Computed values

Calculations on Ca3Ir2B (C2/c) with r2SCAN+D3(BJ)-ATM yield a volume of 22 Å³/atom.
With PET-OMat-S (machine-learned potential), we obtain for V2NiRh (Cmcm) a volume of 13 Å³/atom.
Calculations on Cs4AsP5 (Cm) with PET-OMat-S (machine-learned potential) yield a volume of 38 Å³/atom.
With HSE06, we obtain for LaYSb (P4/nmm) a volume of 31 Å³/atom.
Calculations on Sr2Ni2GeSi (P4mm) with MACE-MPA-0 (machine-learned potential) (remark: doubtful: it relaxed to a cell whose proportions differ from the given one's by over 8%) yield a volume of 23 Å³/atom.
Calculations on SmCoSb2 (P4/nmm) with r²SCAN yield a volume of 24 Å³/atom.
Calculations on MoRh3Zn2 (P4/mmm) with r²SCAN yield a volume of 14 Å³/atom.
Calculations on MgInBr3 (Pnma) with PET-OMAD-S (machine-learned potential) yield a volume of 28 Å³/atom. As measured, it has a volume of 28.69 Å³/atom (diffraction).
With SevenNet-l3i5 (machine-learned potential), we obtain for Ga3Al2PSb4 (R3m) a volume of 28 Å³/atom.
Calculations on In2PAs (Pmc2_1) with r²SCAN yield a volume of 27 Å³/atom.
Calculations on Sn2S2TeSe (Pmc2_1) with LDA yield a volume of 25 Å³/atom.
With OFR2, we obtain for YScC3N6 (Cm) a volume of 12 Å³/atom.
With PBEsol, we obtain for Mg3Ir2CdSi2 (Cm) a volume of 17 Å³/atom.
Calculations on Ba4PtAg2 (C2/m) with r2SCAN+D3(BJ)-ATM yield a volume of 39 Å³/atom.
With PBEsol, we obtain for Pd2Al (Pnma) a volume of 14 Å³/atom.
Calculations on In3GaPSb3 (Cm) with SevenNet-l3i5 (machine-learned potential) yield a volume of 32 Å³/atom.
Calculations on NaCuZrTe3 (Pnma) with r²SCAN yield a volume of 28 Å³/atom.
With MACE-MPA-0 (machine-learned potential), we obtain for PbFCl-type YOCl a volume of 17 Å³/atom. When it is measured, the volume is 16.75 Å³/atom (diffraction).
With r²SCAN, we obtain for HfZrZn4 (Immm) a volume of 17 Å³/atom.
With MACE-MPA-0 (machine-learned potential), we obtain for Mg7Sn (I4/mmm) a volume of 23 Å³/atom.
With HSE06, we obtain for Zr3Pd4SbPAs2 (Fmm2) a volume of 20 Å³/atom.
Calculations on Co7Ag (Cm) with MACE-MPA-0 (machine-learned potential) yield a volume of 12 Å³/atom.
With r²SCAN, we obtain for MgScAg10 (Imm2) a volume of 18 Å³/atom.
Calculations on BaAlGaB2O7 (R3) with MACE-MPA-0+D3(BJ) (machine-learned potential) yield a volume of 15 Å³/atom.
Calculations on Pd8InAl2 (C2/m) with r²SCAN yield a volume of 15 Å³/atom.
Calculations on Hf7TiSn4 (C2/m) with r²SCAN yield a volume of 21 Å³/atom.
With MACE-MPA-0 (machine-learned potential), we obtain for Na3AgAl2B2S8 (C2) a volume of 20 Å³/atom.
Calculations on Ni2In3Sb (Fmm2) with PBEsol yield a volume of 18 Å³/atom.
Calculations on Co10MoWSi8 (I4/mmm) with r²SCAN (remark: doubtful) yield a volume of 11 Å³/atom.
Calculations on Zr4Ta2Si5 (C2/m) with r²SCAN yield a volume of 20 Å³/atom.
With SOGGA, we obtain for SrCa3Se4 (Imma) a volume of 26 Å³/atom.
With r²SCAN, we obtain for CdZn3Te4 (Pmm2) a volume of 30 Å³/atom.